* PdGeSe (space group Pca21): HSE06 with spin-orbit coupling theoretical E_gap 0.06 eV
* AlN (space group F-43m): HSE06 theoretical E_gap 4.56 eV [measured: band gap 5.34 eV (zincblende)]
* Tl2SeS (space group P4/mbm): HSE06 theoretical E_gap 0.84 eV
* Fe5O6 (space group P2_1/c): r2SCAN+U theoretical E_gap 1.47 eV
* B2O6ScTi (space group P2_1/c): HSE06 theoretical E_gap 2.91 eV
* O9Ta2Zr2 (space group Cmmm): HSE06 theoretical E_gap 3.99 eV
* BaO48Pb14SnTi16 (space group Pmm2): HSE06 theoretical E_gap 2.56 eV
* alpha-B2O3: DD-RSH-CAM theoretical E_gap 11.35 eV [measured: band gap 9.0 eV (α, hexagonal)]
* SrMgIr2O6 (space group P-31m): HSE06 theoretical E_gap 1.10 eV
* BeP2 (space group C2/c): HSE06 theoretical E_gap 1.54 eV
* La2Gd2Cu2TiO10 (space group P21/c): r2SCAN+U theoretical E_gap 1.61 eV
* AsCs3Te4 (space group Pnma): r2SCANh theoretical E_gap 1.33 eV
* Ir2NaO6Pt (space group Cmmm): PBEsol theoretical E_gap 0.00 eV
* GeSiB38As38 (space group P3): HSE06 theoretical E_gap 1.74 eV
* GeLaO6Ta (space group P312): HSE06 theoretical E_gap 5.11 eV
* NbO5V (space group Pnma): HSE06 theoretical E_gap 3.27 eV
* Al2CaSi2 (space group P-3m1): r2SCAN theoretical E_gap 0.00 eV [measured: band gap 0 eV (Al2CaSi2 type, a metal, no gap)]
* AlBBe3Fe (space group R3m): r2SCAN theoretical E_gap 0.78 eV
* Al2PtRu (space group P2_1): r2SCAN theoretical E_gap 0.00 eV
* Au3Lu3Sb4 (space group I-43d): HSE06 theoretical E_gap 0.98 eV
* In2O6SnZn (space group R3): G0W0 with spin-orbit coupling theoretical E_gap 3.32 eV
* AsBiSnTe (space group R3m): r2SCAN theoretical E_gap 0.00 eV
* Li3Sc2Ni2Zn3Sb5 (space group Imm2): HSE06 theoretical E_gap 0.33 eV
* KZnGa3P4 (space group R3m): G0W0 with spin-orbit coupling theoretical E_gap 1.67 eV
* CdPbS4Si (space group Ama2): HSE06 theoretical E_gap 3.22 eV
* BaSr3Sc2Ta2O12 (space group Pn-3): r2SCAN theoretical E_gap 3.80 eV
* anti-La2O3-type Mg3N2: HSE06 theoretical E_gap 2.83 eV [measured: Mg3N2 (Ia-3): band gap 2.8 eV]
* Nb3O6Ti (space group R-3): HSE06 theoretical E_gap 1.36 eV
* CrIrMgS4 (space group Imma): HSE06 theoretical E_gap 1.94 eV
* CsS3ScZn (space group Pnma): r2SCAN+rVV10 theoretical E_gap 2.53 eV
* GeO6TiW (space group Cc), start: r²SCAN: GW (G0W0 from r2SCAN) theoretical E_gap 2.54 eV
* In3Ir4Sb3Te6 (space group R3): r2SCAN theoretical E_gap 0.44 eV